First-principles data

With PET-MAD-S 1.6 (machine-learned potential), we obtain for MgSiAsP (P-4) (SL with (m, n) = (2, 2)) a bulk modulus B0 of 66 GPa.
Calculations on NbMoW6 (Pmmm) (SL with (m, n) = (1, 1)) with DFT (PBEsol) yield a bulk modulus B0 of 298 GPa.
Calculations on cubic perovskite CaNbO3 (Pm-3m) with DFT (PBEsol) yield a bulk modulus B0 of 192 GPa.
Calculations on ZnCN2 (R-3m) with PET-OMAD-S (machine-learned potential) yield a bulk modulus B0 of 118 GPa.
Calculations on LaPd2SbP (P4/nmm) with PET-OMat-S (machine-learned potential) yield a bulk modulus B0 of 103 GPa.
Calculations on Hf4ZrTiN2 (Cmmm) (1 + 1 superlattice) with PET-OMAD-S (machine-learned potential) yield a bulk modulus B0 of 132 GPa.
With MACE-MPA-0 (machine-learned potential), we obtain for Ag4Pb2Se3S3 (Cm) (SL with (m, n) = (1, 1)) a bulk modulus B0 of 45 GPa.
Calculations on HfZrNi2Ge4 (P4mm) with MACE-MPA-0 (machine-learned potential) yield a bulk modulus B0 of 120 GPa.
Calculations on rock-salt ZrN with PET-MAD-S 1.6 (machine-learned potential) yield a bulk modulus B0 of 209 GPa. As measured, ZrN (Fm-3m) has a bulk modulus of 248 GPa.
Calculations on SrPdAu4 (P-6m2) with PET-MAD-S 1.6 (machine-learned potential) yield a bulk modulus B0 of 101 GPa.
Calculations on LuScMn2Ru2Ge4 (C222) with MACE-MPA-0 (machine-learned potential) yield a bulk modulus B0 of 130 GPa.
With SevenNet-l3i5 (machine-learned potential), we obtain for Mg2YLuAu4Zn4 (P2/m) (1 + 1 superlattice) a bulk modulus B0 of 81 GPa.
With SevenNet-0 (machine-learned potential), we obtain for Hf4MnFeIr2 (P4/nmm) (SL with (m, n) = (2, 2)) a bulk modulus B0 of 172 GPa.
Calculations on TaNbB4 (P6/mmm) (SL with (m, n) = (1, 1)) with DFT (PBEsol) yield a bulk modulus B0 of 310 GPa.
Calculations on RuWO4 (P-42_1m) (SL with (m, n) = (2, 2)) with DFT (PBEsol) yield a bulk modulus B0 of 291 GPa.
Calculations on Hg2SeS (P-4m2) (SL with (m, n) = (3, 3)) with Stillinger-Weber (force field) yield a bulk modulus B0 of 59 GPa.